Calculated properties

Formula, Space group, Case, Functional, Remark, Result, measured
SrCu, R-3m, -3% uniaxial strain along [0001], DFT-PBEsol, -, atomic volume 29.2 Å³ per atom, -
InGaSe3, Cc, -, evGW@r2SCAN, -, calculated band gap Eg 2.23 eV, -
Ca1 Cs2 H4, No. 139, -, AFQMC, -, cohesive energy 2.266 eV per atom, -
NbSnSeTe3, P3m1, -, r2SCAN+rVV10, without LO-TO splitting, highest phonon wavenumber at q = 0 (without LO–TO splitting) 267 cm⁻¹, -
C1 N3 Nb1 Ti3, No. 160, -, WC, -, electronic DOS in a window of about ±0.2 eV centered on the Fermi energy 0.379 states/eV per atom, -
Ba1 Mg2 N2, No. 164, at p = 9 GPa, DFT-PBEsol, -, atomic volume 14.3 Å³ per atom, -
F4 Sb1 Tl1, No. 5, -, revTPSS, -, calculated band gap Eg 4.40 eV, -
Cu1 S4 Sb1, No. 15, -, evGW0@r2SCAN, -, calculated band gap Eg 1.98 eV, -
RuRh2Ga3, P4/mmm, -, DFT-PBEsol, -, E_form -0.61 eV per atom, -
ordered In0.5Ga0.5N, No. 166, at p = 1.5 GPa, HSE12s, -, calculated band gap Eg 1.94 eV, "In0.5Ga0.5N (alloy, wurtzite, P63mc): band gap 1.75 eV (film, 295 K, optical absorption)"
ordered Sr0.5Ca0.5YAu2Zn2, No. 12, (001) in-plane biaxial strain of -2.4%, DFT-r2SCAN, without LO-TO splitting, highest phonon wavenumber at q = 0 (without LO–TO splitting) 195 cm⁻¹, -
Be1 Te2 Zn1, No. 160, -, TM, -, atomic volume 24.9 Å³ per atom, -
Ag9 Li1, No. 123, -, DFT-r2SCAN, -, E_form -0.03 eV per atom, -
Au2 Cu1 Pd5, No. 139, -, BEEF-vdW, doubtful, electronic DOS in a window of about ±0.2 eV centered on the Fermi energy 0.869 states/eV per atom, -
ordered Mg0.75Zn0.25O, No. 221, -, RPA@r2SCAN, -, E_form -2.71 eV per atom, -
Ge1 La2 Ni3, No. 187, (0001) in-plane biaxial strain of -0.5%, DFT-r2SCAN, -, a-axis lattice constant 4.095 Å; lattice parameter c 8.258 Å; mass density 7.290 g/cm3; average nearest-neighbour interatomic distance 2.611 Å; shortest center-to-vertex distance in the La coordination polyhedron 3.104 Å; maximum distance from La to its first-shell neighbors 3.174 Å, -